With PET-OMat-S+D3(BJ) (machine-learned potential), we obtain for cubic boron arsenide a volume per atom of 13.6 Å³ per atom. In experiments on it, the volume is 13.63 Å³/atom (diffraction).